First-principles data

HSE06@PBE gives HgCd2STe2 (space group Imm2) a calculated electronic band gap of 0.79 eV.
SevenNet-l3i5+D3(BJ) (machine-learned potential) gives the (11-20) surface of ScZnInO4 (space group R3m) (5.2 Å film) a surface formation energy of 1.31 J m-2.
HSEsol predicts that a (100)-oriented surface of Zn3CdMgSe5 (space group Imm2) (8.2-Å-thick slab) has a calculated electronic band gap of 2.70 eV.
DFT (PBEsol) predicts that the (001) surface of tetragonal WSi2 (space group I4/mmm) (3.9 Å film) has a workfunction of 4.56 eV. In experiments on WSi2 (I4/mmm), the work function is 4.7 eV (300 K).
DFT (PBEsol) predicts that a (001)-oriented surface of Ni3Fe2Mn (space group P2/m) (12.2-Å-thick slab) has a surface formation energy of 2.53 J m-2.
DFT (PBEsol) predicts that Pt6TiZr (space group P63/mmc) has an a-axis lattice constant of 5.588 Å and a c-axis lattice parameter of 9.091 Å.
vdW-DF-C09 predicts that a neutral oxygen vacancy (V_{O}) (site 4 of 8) in SiO2 (space group P1) (24-atom simulation cell, Si-rich chemical potentials) (remark: doubtful: it includes the strain energy of another functional's geometry) has a formation energy of 1.39 eV.
DFT (PBEsol) predicts that a (110)-oriented surface of NaSi2N3 (space group Cmc21) (9.5-Å-thick slab) has an E_vac − E_CBM of 1.40 eV.
DFT (r2SCAN) gives a (110)-oriented surface of L10 GaMn (3.8-Å-thick slab) a magnetic moment per atom of 1.92 μB/atom.
HSE06@PBE predicts that the (010) surface of BeCd2SSe2 (space group Imm2) (18.4 Å film) has an ionization potential (IP) of 5.99 eV.
DFT (PBE) predicts that a sheet of VTaO5 (space group P21/m) (2L) has a calculated direct band gap of 2.152 eV.
DFT-LDA gives Zn2HgCd2S5 (space group R3m) a hole effective mass mh* harmonically averaged over directions of 0.221 m₀.
SevenNet-0 (machine-learned potential) gives ilmenite-type NbNaO3 a heat of formation of -2.45 eV/atom. Experiment gives NbNaO3 (orthorhombic perovskite, Pbcm) a formation enthalpy of -1299 kJ/mol, or -2.692 eV/atom (powder, 298 K, oxide melt solution calorimetry with thermochemical cycle).
PBE+D3 gives Sb4SeS3I4 (space group Pm) (remark: doubtful) a hole effective mass mh* harmonically averaged over directions of 0.930 m₀.
SevenNet-0+D3(BJ) (machine-learned potential) gives S substituting for O (site 3 of 3) in HfSn3O8 (space group C2/m) (1 in 16) a substitutional energy of 4.03 eV.
DFT (PBEsol) gives SnSi3C4 (space group P3m1) a calculated electronic band gap of 0.99 eV.
DFT (PBEsol) gives Sn2Si3GeN8 (space group Pm) a calculated maximum gap around the Fermi energy of 1.932 eV and a calculated energy gap between occupied and unoccupied states of 1.932 eV.
DFT (PBE) gives a (001)-oriented surface of GaCsS2-mC16 (8.3-Å-thick slab) a calculated electronic band gap of 2.59 eV.
DFT (r2SCAN) gives In4Na3KTe8 (space group P422) a heat of formation of -0.78 eV/atom.
DFT (PBE) gives SnSiO4 (space group C2) a mass per unit volume of 3.166 g/cc, a mean NN distance of 1.771 Å, an a-axis lattice constant of 9.166 Å, a unit-cell parameter b of 5.265 Å, a c-axis lattice parameter of 9.167 Å and a β (conventional cell) of 91.72 deg.
DFT (PBE) predicts that PtNi3GeSi3 (space group Pm) has a mean interatomic distance between nickel and its 10 nearest neighbouring atoms of 2.560 Å and a mean interatomic distance between platinum and its 10 nearest neighbouring atoms of 2.608 Å.
MACE-MPA-0+D3(BJ) (machine-learned potential) gives Se5S4 (space group P1) (remark: doubtful: it relaxed to a cell whose proportions differ from the given one's by over 8%) a vt (polycrystal) of 1.371 km s⁻¹ and a Debye temperature derived from elastic moduli of 151.5 K.
DFT (PBEsol) gives cadmium on the magnesium site (Cd_{Mg}) in YMg4Ca (space group F-43m) (1/16 substitution) a D(E) averaged from about 0.4 eV below to about 0.4 eV above EF of 0.791 states/eV per atom.
optB88-vdW gives a neutral strontium vacancy (V_{Sr}) in SnZrSr2O6 (space group I4/m) (30-atom supercell) (remark: doubtful: the moment doesn't fit the electron count, so bands are partly filled on this k-mesh) a total spin magnetic moment of the cell of 1.666 Bohr magnetons and a largest on-site spin moment of 0.137 Bohr magnetons.